Q: What does QSGW with the vertex give for monoclinic Rb$_5$Li$_6$B$_{11}$O$_{22}$ [C2, #5] (with r2SCAN cell and atomic positions)?
A: The computed minimum direct energy gap is 9.43 eV.

Task: estimate the HSE06 with spin-orbit coupling result for KAg2PS4 [I-42m] (on the r2SCAN structure).
Answer: computed minimum direct energy gap 2.80 eV

Q: What does AM05 give for monoclinic AlI$_3$ (aluminum iodide) [P2$_1$/c, #14] (remark: it relaxed far from the starting structure)?
A: The computed minimum direct energy gap is 3.48 eV.

Q: What does r2SCAN0 give for monoclinic NaCeP$_2$Se$_6$ [P2$_1$/c, #14] (lattice parameters and atomic positions from r2SCAN+rVV10)?
A: The computed minimum direct energy gap is 3.82 eV.

Task: estimate the HISS result for wurtzite-derived Zn$_2$PN$_3$ (with r2SCAN cell and atomic positions).
Answer: computed minimum direct energy gap 5.88 eV

Q: What does B3LYP give for orthorhombic BaZnOS (barium zinc oxysulfide) [Cmcm, #63] (with r2SCAN cell and atomic positions)?
A: The computed minimum direct energy gap is 4.04 eV.

Q: What does HSE06 give for orthorhombic Cs$_2$ZnGe$_3$Te$_8$ [P2$_1$2$_1$2$_1$, #19] (lattice parameters and atomic positions from r2SCAN+rVV10)?
A: The computed minimum direct energy gap is 1.17 eV.
In experiments on it, the band gap is 1.07 eV (orthorhombic).

Task: estimate the B3LYP result for chalcopyrite manganese germanium diarsenide.
Answer: computed minimum direct energy gap 1.79 eV

Task: estimate the CAM-B3LYP result for orthorhombic RbCuZrS$_3$ [Cmcm, #63] (with r2SCAN cell and atomic positions).
Answer: computed minimum direct energy gap 4.17 eV
Experiment gives RbCuZrS3 (Cmcm) a band gap of 1.44 eV (diffuse reflectance).

Task: estimate the B3LYP result for Bi2WO6 [Pca21] (on the r2SCAN structure).
Answer: computed minimum direct energy gap 3.74 eV

Q: What does HSE06, corrected for spin-orbit coupling give for cubic PtAs$_2$ (platinum diarsenide) [Pa$\bar{3}$, #205]?
A: The computed minimum direct energy gap is 1.45 eV.

Task: estimate the revTPSS result for orthorhombic Re$_2$O$_7$ (rhenium(VII) oxide) [P2$_1$2$_1$2$_1$, #19] (remark: it relaxed far from the starting structure).
Answer: computed minimum direct energy gap 2.98 eV